## Cs2Tl2Al3F13 (space group #123)
r2SCAN results
magnetic moment per atom: 0.00 μB/atom

## olivine-type Ca2SiS4
HSE06 results
magnetic moment per atom: 0.00 μB/atom

## RbNaTeO3 (space group P63)
PBE results
cell volume per atom: 19.7 A^3/atom

## K2Ca3Ge8 (space group #166)
r2SCAN results
magnetic moment per atom: 0.00 μB/atom

## Co4O(PO4)2Cl (space group #5)
r2SCAN+U results
heat of formation: -1.83 eV/atom

## Li2HgHfF8 (space group #82)
r2SCAN results
heat of formation: -3.19 eV/atom

## Mn2VO4 (space group #74)
r2SCAN results
heat of formation: -2.27 eV/atom

## Cs2NiGeCl6 (space group #225)
r2SCAN+rVV10 results
ρ: 3.91 g/cc
cohesive energy: 3.44 eV/atom

## LiInP2Se6 (space group P-31c)
r2SCAN+rVV10 results
cell volume per atom: 24.0 A^3/atom

## Ti2VFeAs2 (space group #71)
r2SCAN results
ρ: 6.66 g/cc
cohesive energy: 4.84 eV/atom
DOS(E_F): 0.568 per eV per atom

## Ba3Re2O9 (space group #166)
PBE results
magnetic moment per atom: 0.00 μB/atom

## Cs2Bi2MnS5 (space group #62)
a test of r2SCAN+rVV10's magnetic order (no splitting calculated) results
average altermagnetic spin splitting (HSE06): 0.000 eV

## Ba2CrOsO6 (space group P-6m2)
r2SCAN+U results
maximum on-site magnetic moment: 2.27 μ_B
magnetisation μ_0M: 0.00 T

## Na2ZnTiO4 (space group #5)
evGW0 from r2SCAN results
minimum vertical QP gap in eigenvalue-only self-consistent GW with fixed W (evGW0): 6.45 eV

## CoVF8 (space group #4), transition: Néel
r2SCAN+U fit to orders, Monte Carlo results
Néel temperature T_N from a fit to the energies of magnetic orderings: 163 K

## Cs2Zr5Xe3S10 (space group C2/m)
r2SCAN results
cell volume per atom: 27.5 A^3/atom

## delta-NbNi3
r2SCAN results
cell volume per atom: 12.0 A^3/atom
experiment: volume 12.44 Å³/atom (diffraction)

## Pd2CdIn (space group #225)
r2SCAN results
calculated band gap: 0.00 eV

## LiGdO2 (space group #14)
r2SCAN results
calculated direct gap E_g^dir: 4.42 eV

## Ac2Cu2O5 (space group #47)
HSE06 results
cell volume per atom: 13.6 A^3/atom

## FeF3 (space group #191)
r2SCAN linear response results
Curie-Weiss temperature from linear response: -682 K
experiment: Curie-Weiss temperature -600 K (hexagonal tungsten bronze, approximate value)

## Si2(CN2)N2 (space group C2)
r2SCAN+rVV10 results
magnetic moment per atom: 0.00 μB/atom

## Be2Cr3F13 (space group #166)
r2SCAN+U results
ρ: 2.03 g/cc
decomposition energy ΔE_d (compound minus competing phases): 29 meV per atom

## ZnPt3O6 (space group #65)
r2SCAN results
cell volume per atom: 11.2 A^3/atom

## BaCaTc2O6 (space group I4/mcm)
r2SCAN results
ρ: 6.23 g/cc
decomposition energy ΔE_d (compound minus competing phases): 53 meV per atom
cohesive energy: 5.74 eV/atom

## Sr3PtCu2As3 (space group #189)
r2SCAN+rVV10 results
heat of formation: -1.00 eV/atom

## hexagonal NiTe
r2SCAN results
remark: the magnetic order is undecided
maximum on-site magnetic moment: 0.46 μ_B
magnetisation μ_0M: 0.00 T
magnitude of the spin polarisation P at the Fermi energy: 0.0 %
energy of the lowest non-ferromagnetic order relative to the ferromagnetic state: -2 meV per magnetic atom

## Ca2Mn3O8 (space group #166)
r2SCAN results
remark: the magnetic order is undecided
maximum on-site magnetic moment: 2.55 μ_B
magnetisation μ_0M: 0.70 T
energy of the lowest non-ferromagnetic order relative to the ferromagnetic state: 0.0 meV per magnetic atom
experiment: Ca2Mn3O8 (C2/m): ordered moment 2.5 μB (for Mn, 4 K, neutron powder diffraction)

## matlockite-type SrBrF (space group #129)
DD-r2SCANH with spin-orbit coupling results
DD-r²SCANH direct–fundamental gap difference E_g,dir − E_g: 0.00 eV

## U3CS (space group #156)
r2SCAN results
cell volume per atom: 18.5 A^3/atom

## Hf2NiAsP (space group #194)
r2SCAN results
calculated band gap: 0.00 eV

## Mg3CoO4 (space group Pm-3m)
r2SCAN results
ρ: 4.36 g/cc
decomposition energy ΔE_d (compound minus competing phases): 37 meV per atom
cohesive energy: 5.14 eV/atom